DFT results

LaSbO4 (11-1) in P21/c, No. 14 by r2SCAN+rVV10 → surface energy σ 0.78 J/m^2
LaIn2 in Imma by DFT (r2SCAN) → ΔHf -0.67 eV per atom
MoHfSb4 in Cm, No. 8 by HSE06+D3 → calculated band gap 0.00 eV
GaTi4N2 in P63/mmc, No. 194, neutral vacant nitrogen site (VN), under nitrogen-rich conditions by DFT (r2SCAN) → E_f 4.72 eV
rhombohedral Al4C3 by DFT (r2SCAN) → ΔHf -0.22 eV per atom [observed: formation enthalpy -215 kJ/mol (298 K)]
Cu2SiS3 in Cc, No. 9 by DFT (r2SCAN) → ion-clamped dielectric constant (r²SCAN) 7.55
V-phase AlSc2Si2 (110) by DFT (r2SCAN) → surface energy σ 1.46 J/m^2
Li3Ti2V3O10 in C2/m by r2SCAN+U → magnetic moment per atom 0.00 μB/atom
rocksalt SrSe in Fm-3m, No. 225 by r2SCAN+rVV10 → V/N 30.4 Å3/atom [observed: volume 30.23 Å³/atom (diffraction)]
L12 LuAl3 in Pm-3m by DFT (r2SCAN) → ΔHf -0.45 eV per atom
Ta4Al3 in P6/mmm, (20-21) surface by DFT (r2SCAN) → H adsorption energy (r2SCAN) -0.978 eV
Zr5C3As2 in R-3m, No. 166 by DFT (r2SCAN) → magnetic moment per atom 0.00 μB/atom
PdCdTeO6 in P-31c, No. 163 by r2SCAN+rVV10 → calculated band gap 2.03 eV
GaScO3 in C2/m, No. 12, ion: Cu, by: interstitial, directions: 1 by r2SCAN (on a learned potential's structures, which DFT didn't relax again where its forces were small, with any size correction from that potential's own relaxations) → copper interstitial migration energy along the most favorable pathway 0.144 eV
Fe7Nb2Ta4 in R-3m, No. 166 by DFT (r2SCAN) → mass density 11.57 g/cm³, formation energy ΔEcp relative to the most competing phases 3 meV/atom, cohesive energy (E_coh) 6.02 eV per atom, density of states at the Fermi level 0.79 per eV per atom
InTi3O (100) in Pm-3m, No. 221 by DFT (r2SCAN) (remark: on the Ti2O side of (100), with the saddle 0.25 eV below the gas) → dissociative adsorption barrier of gas-phase H2 (r2SCAN) 0 eV
Ni3In2Se2 in R-3m by DFT (r2SCAN) → ΔHf -0.36 eV per atom
SnBa2Sb3 (201) in Pnma, No. 62 by r2SCAN+rVV10 → workfunction 3.73 eV
Ni2ZnSbO6 in R3, No. 146 by DFT (r2SCAN) → incompressibility 186 GPa
Ir2Fe in Immm, No. 71, hydrogen in an interstitial position (H_i) by DFT (r2SCAN) → interstitial hydrogen binding energy -0.63 eV, change in cell volume induced by one extra hydrogen atom 3.5 Å^3, H-induced change in net cell magnetic moment (one atom added) 0.43 μ_B, decrease in total magnetic moment on adding one H atom -0.43 μ_B
TcSn7Ag16Se16S8 in Pm, No. 6 by r2SCAN+rVV10 → maximum on-site magnetic moment 0.55 μ_B, magnetisation μ0M 0.00 T, magnetic energy difference ΔE = E_other − EFM (lowest-energy other order) -5 meV per magnetic atom
GaTaNi2 (110) in Fm-3m, No. 225 by RPBE → H adsorption energy (RPBE) -0.66 eV, O adsorption energy (RPBE) -1.71 eV, difference in energy of adsorption (H minus O) at the GGA-RPBE level 1.05 eV
Heusler Co2FeGe in Fm-3m, (110) surface by RPBE (remark: on (110), nearest to Co) → final-state energy EFS for H2 dissociation (adjacent fragments, RPBE) -1.13 eV
PdSeO4 in C2/c, No. 15 by optB86b-vdW → ΔHf -0.52 eV per atom